[vdW-DF-cx] tetragonal ordered AlSb0.5As0.5 (P-4m2), As-site Se (SeAs), 1-in-8 replacement: theoretical widest DOS gap near the Fermi level E_F = 0.676 eV, theoretical energy separation between the highest filled and lowest empty states = 0.000 eV
[r2SCAN] AlB2-type TiB2 (P6/mmm), neutral Ti vacancy, 24-atom cell: density of states within about 0.4 eV of the Fermi energy = 0.177 states/eV per atom
[AM05] monoclinic ordered W0.5Mo0.5(001) surface (P21/m), 20.7 Å thick: work function Φ = 3.70 eV
[PBE] monoclinic Al3InZnMgO8 (Cm): atomic volume = 10.8 Å3/atom
[rev-vdW-DF2] monoclinic YCI (C2/m): density of states within about 0.2 eV of the Fermi energy = 0.287 states/eV per atom
[PBEsol] TaW2, (001) film, about 14 Å thick ({110} on the underlying cubic axes), with Re for the outermost W: mean nearest-neighbor separation = 2.661 angstrom, thickness excluding van der Waals radii = 11.00 angstrom, d_NN between a substituted site and the rest of the film = 2.635 angstrom
[PBEsol] SnWO5 (Pmc21): cell length a = 3.759 angstrom, b-axis lattice constant = 7.682 angstrom, lattice parameter c = 6.390 angstrom
[LAK] scheelite-type PbWO4 (I41/a): ΔH_f = -2.26 eV per atom [experiment: formation enthalpy = -1121 kJ/mol (tetragonal)]
[PBE+D3(BJ)] Zn3Pb5O8 (P4mm), Sb substituting for Pb (site 1 of 5), 1 in 10: theoretical energy separation between the highest filled and lowest empty states = 0.000 eV
[optB88-vdW] monoclinic InSc2YN4 (C2/m), neutral vacancy on the In sublattice (VIn), 32-atom simulation cell, with respect to the elemental phases (remark: doubtful: it includes the strain energy of another functional's geometry): E_form = 4.13 eV
[PBE] Ge3Si3N8 (Pm), neutral N vacancy (site 4 of 8), 28-atom cell (remark: doubtful): net magnetic moment of the simulation cell (spin only) = 0.126 μ_B, largest local magnetic moment (spin contribution) = 0.032 μ_B
[MACE-MPA-0 (machine-learned potential)] monoclinic MoTiZrSi6 (P2), Zr-site Hf (HfZr), 1-in-4 replacement: substitution energy E_sub = 0.11 eV
[PBEsol] cubic Ru3Ta(111) surface (Pm-3m), 8.9 Å thick: surface energy per unit area = 2.64 J/m^2
[LDA] WGeSi (I4mm), neutral W-on-Ge antisite, 27-atom cell: density of states within about 0.4 eV of the Fermi energy = 0.327 states/eV per atom
[PBE] tetragonal perovskite PTO: cell length a = 3.840 angstrom, lattice parameter c = 4.775 angstrom [experiment: a = 3.897 Å (tetragonal perovskite, ceramic, X-ray diffraction)]
[PBEsol] 2H-copper indium oxide (P63/mmc), Cu-site Pd (PdCu), 1-in-8 replacement: cell length a = 3.298 angstrom, lattice parameter c = 11.66 angstrom, average distance from the dopant site to its 2 nearest neighbors = 1.986 angstrom, per-atom volume change ΔV/V_0 = 0.355 %
[PBE] Mo, (110) film, about 9 Å thick, with W for the outermost Mo: work function Φ = 4.83 eV
[PBEsol] WPtPd (Imm2), (100) surface, 6.9 Å film: mean nearest-neighbor separation = 2.620 angstrom, film thickness measured between the outermost atomic centers = 5.500 angstrom, shortest interatomic contact = 2.528 angstrom
[PBEsol] monoclinic RhRu(001) surface (C2/m), 8.2 Å thick: work function Φ = 5.17 eV
[PBE] Cu2AlGaO4 (P-3m1), neutral Cu vacancy, 32-atom cell: theoretical widest DOS gap near the Fermi level E_F = 1.501 eV, theoretical energy separation between the highest filled and lowest empty states = 0.000 eV [experiment: undoped CuAl0.5Ga0.5O2 (alloy, R-3m): band gap = 2.84 eV (optical absorption)]
[PBE+D3(BJ)] rhombohedral Zn2PBr (R3m), atomically thin sheet, 1-layer: mean nearest-neighbor separation = 2.366 angstrom, thickness excluding van der Waals radii = 3.632 angstrom, cell length a = 3.980 angstrom
[WC] WTi3Te6S2, atomically thin sheet: density of states within about 0.4 eV of the Fermi energy = 0.714 states/eV per atom
[r2SCAN] Sn2TaS3Se3, neutral vacancy on the Sn sublattice (VSn) (next to 2 S and 4 Se) in a sheet, 27-atom simulation cell: density of states within about 0.4 eV of the Fermi energy = 0.171 states/eV per atom
[PBEsol] tetragonal Ru2TiTa(110) surface (P4/mmm), 8.7 Å thick (remark: doubtful): density of states within about 0.2 eV of the Fermi energy = 0.718 states/eV per atom
[LDA] 4H-silver(0001) surface, 16.3 Å thick (remark: doubtful: the k-mesh, or the interpolation on it, may be too coarse): density of states within about 0.2 eV of the Fermi energy = 0.292 states/eV per atom
[CHGNet 0.3.0 (machine-learned potential)] Li4NH (I41/a): atomic volume = 9.7 Å3/atom [experiment: volume = 9.79 Å³/atom (293 K, diffraction)]
[PBE] AuCu3-type Pd3La(111) surface, 9.8 Å thick: theoretical band gap E_g = 0.00 eV [experiment: bulk Pd3La (Pm-3m): band gap = 0 eV (a metal, no gap)]
[PBEsol] tetragonal ZrHfGe2O8 (I-4m2): atomic volume = 11.6 Å3/atom
[PET-MAD-S 1.6 (machine-learned potential)] face-centered cubic ruthenium(311) surface, 6.9 Å thick: surface energy per unit area = 3.03 J/m^2
[PBEsol] YLaSb2Te2 (P4mm), neutral Sb vacancy, 24-atom cell: average outward displacement of the defect's nearest neighbors = -0.045 angstrom, maximum change in position of a host atom = 0.111 angstrom
[PET-MAD-S 1.6 (machine-learned potential)] hexagonal BaNa4K (P-6m2): atomic volume = 47.9 Å3/atom
[PET-OMat-S (machine-learned potential)] LiAuSn2 (P-3m1), In substituting for Li, 1 in 9: substitution energy E_sub = 0.79 eV